Computed values

Crystal & Space group & Case & Method & Remark & Result & expt. \\
\hline
tetragonal In5CuSe8 & P-42m, #111 & biaxially strained by -1% in the (001) plane & PBEsol & - & (001) out-of-plane strain 1.054 % & - \\
cubic Cr4Ni3SrO12 & Im-3, #204 & - & r2SCAN & - & net spin moment 0.1 μB per atom & - \\
tetragonal ordered Sn0.1Si0.9 & I-4m2, #119 & - & PW91 & - & ΔEf 0.1 eV atom⁻¹ & - \\
rhombohedral bismuth & - & shear strain of +1.5% between the [1-100] and [0001] directions & PET-MAD-S 1.6 (machine-learned potential) & doubtful: it relaxed to a cell whose proportions differ from the given one's by over 8% & E_strain 0.226 meV atom⁻¹; stress in shear 0.138 GPa & - \\
trigonal magnesium germanium nitride & P3m1, #156 & biaxially strained by +1% in the (0001) plane & PBE0 & - & calculated band-gap energy 2.0 eV & MgGeN2 (Pna21): band gap 4.28 eV (film, optical transmittance) \\
HgZn3S2Se2 & Cm & - & MACE-MPA-0 (machine-learned potential) & without LO-TO splitting & highest-frequency Γ mode without LO–TO splitting 293 cm-1 & - \\
Sn4SiGe3 & P3m1 & +3% biaxial strain in the (0001) plane & HSEsol & - & calculated band-gap energy 0.0 eV & - \\
InS & - & sheet, +1.6% uniaxial strain in its plane, at right angles to a shortest lattice vector & r²SCAN+D4 & doubtful & hole effective mass mh* harmonically averaged over directions 3.410 m0 & - \\
cubic HfO2 & Fm-3m & - & vdW-DF-C09 & - & relative energy E_rel (reference: Pca21 structure) 52.68 meV atom⁻¹ & - \\
Mo2Se3Te & P3m1 & - & PBEsol & - & calculated band-gap energy 0.5 eV & Mo2Se3Te (alloy, P63/mmc): optical gap 1.42 eV (1 layer, photoluminescence peak) \\
cubic holmium arsenide & Fm-3m, #225 & - & PBEsol & not the ground state & density of electronic states g(E) within roughly 0.2 eV on either side of the Fermi level 8.500 states/eV per atom; mean magnitude of the group velocity on the Fermi surface 0.303 10⁵ m/s; spin polarisation near the Fermi level -97.25 %; maximum local spin moment 3.677 μ_B & - \\
tetragonal ordered HgSe0.5Te0.5 & P-4m2, #115 & - & PET-OMAD-S (machine-learned potential) & - & elastic tensor component C44 16.86 GPa; Poisson's ratio (Hill) 0.373; longitudinal wave speed cL in a polycrystal 2.785 km s⁻¹; transverse elastic wave velocity in the polycrystal 1.251 km s⁻¹; ΘD (elastic) 132.8 K & - \\
Sc3C2Cl & P-3m1 & - & WC & doubtful & hole effective mass mh* harmonically averaged over directions 0.372 m0 & - \\
tetragonal Al3AsSb2 & I-4m2, #119 & - & LDA & - & average volume per atom 27 Å³/atom & - \\
trigonal ReTiS3Se & P3m1, #156 & at the lattice parameters of WReS3Se & PBE+D3(BJ) & - & ⟨dNN⟩ 2.410 Å; Ti-site bond length averaged over the 6 nearest neighbours 2.456 Å & - \\
hexagonal WHfN2 & P-6m2, #187 & - & PBEsol & - & ΘD (elastic) 497.4 K & - \\